Simulation summary

Compound & Symmetry & Case & Functional & Computed bandgap [eV] & measured \\
\hline
IrAgGa$_6$ & P$\bar{6}$m2 & under 2 GPa & GGA-PBE & 0.00 & - \\
WSSe & P$\bar{6}$m2 & biaxial ε$_∥$ = -2.4%, (0001) plane & PBE+D3(BJ) & 0.58 & WSSe (P3m1): optical gap = 1.9 eV (film, 1 layer, 0 K, photoluminescence) \\